First-principles data

| Formula | Symmetry | Functional | Theoretical VBM–CBM gap [eV] | experiment |
|---|---|---|---|---|
| Sr2VMoO6 | Fmm2 | HSE | 1.11 | - |
| UOsB4 | Cmmm | r²SCAN | 0.00 | - |
| C17H13NO3 | P-1 | HSE | 2.48 | - |
| Au2P2Se6 | C2/m | HSE | 0.00 | - |
| Cu2AsS4 | I-42m | HSE | 0.00 | - |
| Tl3Sc2CrTe6 | C2/m | HSE | 0.00 | - |
| LaGaAl | P-6m2 | r²SCAN | 0.00 | - |
| AuNp(PO4)2 | P-1 | HSE | 1.37 | - |
| Eu2H3I | P-3m1 | r²SCAN | 0.30 | - |
| KRu2O8 | C2/m | HSE | 0.00 | - |
| Ca5Y | Cm | r²SCAN | 0.00 | - |
| SrAg2GaSn | Imm2 | r²SCAN | 0.00 | - |
| YbCdGe | P-62m | HSE | 0.00 | - |
| RbCuCl4 | P21/c | HSE | 1.90 | - |
| Sr2InTaO6 | I4/m | GW (G0W0 from r2SCAN) | 6.56 | Sr2InTaO6 (P21/c): band gap 3.84 eV (powder, diffuse reflectance) |
| Tl2SrP2O6 | C2/m | HSE | 4.55 | - |
| zinc phosphorus trisulfide | C2/m | GW (G0W0 from r2SCAN) | 3.49 | optical gap 3.4 eV |
| Na4RuH6 | R-3c | HSE | 3.42 | - |
| Bi3ScO6 | P21/c | HSE | 3.34 | - |
| C3H6ClN3O4 | Cmc21 | r2SCAN+rVV10 | 2.62 | - |
| Mn5Si3 | Cmmm | r²SCAN | 0.00 | Mn5Si3 (P63/mcm): band gap 0 eV (metallic, no gap) |
| Na4Y3BiO8 | R-3m | HSE | 4.25 | - |
| Ti2PdPt | Cmmm | r²SCAN | 0.00 | - |
| Mg2ZrO4 | C2/m | HSE | 5.56 | - |